TaFe2 [P63/mmc] by BEEF-vdW => lattice constant a 4.809 Å, lattice constant c 7.931 Å; vs lab value: a = 4.827, c = 7.838 Å (C14, 298 K)
cubic BaF2 [Fm-3m] by r²SCAN => lattice constant a 6.195 Å; vs lab value: a = 6.197 Å (X-ray powder diffraction standard)
Pb4B2O10S [#14] by vdW-DF3-opt2 => lattice constant a 6.927 Å, lattice constant b 15.952 Å, lattice constant c 9.610 Å, cell angle β 110.22 degrees
beta-SrCN2 [R-3m] by HSEsol => lattice constant a 3.939 Å, lattice constant c 14.973 Å; vs lab value: a = 3.973, c = 15.028 Å (293 K, diffraction)
WOCl4 [#79] by r²SCAN => lattice constant a 8.829 Å, lattice constant c 3.932 Å; vs lab value: a = 8.48, c = 3.995 Å (crystal structure determination)
WMnO4 [#13] by SCAN => lattice constant a 4.763 Å, lattice constant b 5.736 Å, lattice constant c 4.965 Å, cell angle β 90.91 degrees; vs lab value: a = 4.824, b = 5.75, c = 4.99 Å (on the paper's own axes)
D022 Pd3Ta [#139] by DFT-LDA => lattice constant a 3.844 Å, lattice constant c 7.894 Å; vs lab value: a = 3.88, c = 7.978 Å (D022)
portlandite (CaO2H2) by revPBE+D3 => lattice constant a 3.602 Å, lattice constant c 4.726 Å; vs lab value: a = 3.6, c = 4.9 Å (CdI2 type)
CsTmCdTe3 [Cmcm] by revPBE+D3 => lattice constant a 4.399 Å, lattice constant b 16.737 Å, lattice constant c 11.581 Å; vs lab value: a = 4.457, b = 16.824, c = 11.696 Å (293 K, diffraction, on the paper's own axes)
A15 IrTi3 [#223] by r²SCAN => lattice constant a 5.004 Å; vs lab value: a = 5.012 Å (experimental value quoted from ICSD 641115)
GdFeO3-type TiYO3 by r²SCAN => lattice constant a 5.709 Å, lattice constant b 7.596 Å, lattice constant c 5.308 Å; vs lab value: a = 5.689, b = 7.609, c = 5.335 Å (293 K, diffraction, on the paper's own axes)
pyrite-type OsS2 by BEEF-vdW => lattice constant a 5.684 Å; vs lab value: a = 5.62 Å
RhPb [P6/mmm] by DFT-LDA => lattice constant a 5.619 Å, lattice constant c 4.400 Å; vs lab value: a = 5.678, c = 4.428 Å (diffraction)
body-centered cubic Nb by BEEF-vdW => lattice constant a 3.316 Å; vs lab value: a = 3.3 Å (body-centred cubic, 300 K, X-ray diffraction)
C [#227] by GGA-PBE => lattice constant a 3.571 Å; vs lab value: a = 3.56 Å (diamond)
pyrite-type PtSb2 by HSE => lattice constant a 6.456 Å; vs lab value: a = 6.44 Å
Hg3AsS4Cl [#186] by PBE0 => lattice constant a 7.488 Å, lattice constant c 9.747 Å; vs lab value: a = 7.451, c = 9.003 Å (hexagonal)
Fe7C3 [Pnma] by vdW-DF3-opt2 => lattice constant a 4.484 Å, lattice constant b 6.801 Å, lattice constant c 11.636 Å; vs lab value: a = 4.537, b = 6.892, c = 11.913 Å (diffraction, on the paper's own axes)
EuKGeS4 [#4] by PBE0 => lattice constant a 6.623 Å, lattice constant b 6.744 Å, lattice constant c 8.712 Å, cell angle β 106.93 degrees
hexagonal Laves phase Mg2Ca by rVV10 => lattice constant a 6.200 Å, lattice constant c 9.955 Å; vs lab value: a = 6.22, c = 10.1 Å (MgZn2 type (C14))
AlV2C MAX phase [#194] by optB86b-vdW => lattice constant a 2.893 Å, lattice constant c 13.076 Å; vs lab value: a = 2.911, c = 13.101 Å (single crystal, single-crystal X-ray diffraction)
delafossite CuInO2 [R-3m] by revTPSS => lattice constant a 3.314 Å, lattice constant c 17.410 Å; vs lab value: a = 3.292, c = 17.388 Å (diffraction)
antifluorite Rb2O [Fm-3m] by AM05 => lattice constant a 6.772 Å; vs lab value: a = 6.74 Å (fluorite, X-ray diffraction)
Zn2EuP2 [#164] by optB88-vdW => lattice constant a 4.089 Å, lattice constant c 6.848 Å; vs lab value: a = 4.085, c = 7.002 Å (trigonal anti-La2O3 (CaAl2Si2) type, single crystal, 213 K, single-crystal X-ray diffraction)